LuNi$_2$Ga$_2$ [#139] | DFT (PBEsol) (remark: without LO-TO splitting) | top zone-centre optical mode 270 cm-1
Al$_2$PAs [#160] | DFT (PBEsol) (remark: without LO-TO splitting) | top zone-centre optical mode 439 cm-1
rock-salt titanium(III) nitride [#225], -3.6% uniaxial strain along [110] | SevenNet-0 (machine-learned potential) (remark: without LO-TO splitting) | top zone-centre optical mode 545 cm-1
layered lithium cobalt dioxide, -1.5% biaxial strain in the (0001) plane | RPBE (remark: without LO-TO splitting) | top zone-centre optical mode 573 cm-1 [experimental value: unstrained LiCoO2 (rhombohedral layered, R-3m): highest zone-centre phonon 595 cm⁻¹ (Raman spectroscopy)]
CaGaSiH [#156], -1.5% biaxial strain in the (0001) plane | DFT (PBEsol) (remark: without LO-TO splitting) | top zone-centre optical mode 1154 cm-1
B$_3$AlP$_4$ [#156] | DFT (PBEsol) (remark: without LO-TO splitting) | top zone-centre optical mode 745 cm-1
Li$_3$Cu [#221] | DFT (PBEsol) (remark: without LO-TO splitting) | top zone-centre optical mode 430 cm-1
AuPdIn [#216] | DFT (PBEsol) (remark: without LO-TO splitting) | top zone-centre optical mode 162 cm-1
epsilon-cobalt monosilicide, at 4.5 GPa | PET-OMAD-S (machine-learned potential) (remark: without LO-TO splitting) | top zone-centre optical mode 449 cm-1 [experimental value: CoSi (B20 cubic, P213) at ambient pressure: highest zone-centre phonon 423.4 cm⁻¹ (single crystal, 40 K, inelastic neutron scattering)]
zinc-blende ZnS [#216], at 3 GPa | DFT (PBEsol) (remark: without LO-TO splitting) | top zone-centre optical mode 297 cm-1 [experimental value: ZnS (F-43m) at ambient pressure: highest zone-centre phonon 277 cm⁻¹ (Raman scattering at room temperature)]
MgZnSe$_2$ [#156] | DFT (PBEsol) (remark: without LO-TO splitting) | top zone-centre optical mode 292 cm-1
AlGa2N2P [I-4m2] | SevenNet-0 (machine-learned potential) (remark: without LO-TO splitting) | top zone-centre optical mode 540 cm-1
antifluorite dimagnesium silicide, -2.25% biaxial strain in the (001) plane | DFT (r2SCAN) (remark: without LO-TO splitting) | top zone-centre optical mode 306 cm-1 [experimental value: unstrained Mg2Si (Fm-3m): highest zone-centre phonon 266.9 cm⁻¹ (300 K, infrared-active TO mode)]
Ag$_3$In [#25] | DFT (PBEsol) (remark: without LO-TO splitting) | top zone-centre optical mode 168 cm-1
cubic barium difluoride | PET-OMat-S (machine-learned potential) (remark: without LO-TO splitting) | top zone-centre optical mode 235 cm-1 [experimental value: highest zone-centre phonon 240.9 cm⁻¹ (fluorite, single crystal, 300 K, Raman spectroscopy)]
TlBiSe$_2$ (thallium bismuth diselenide) [#140] | DFT (PBEsol) (remark: without LO-TO splitting) | top zone-centre optical mode 155 cm-1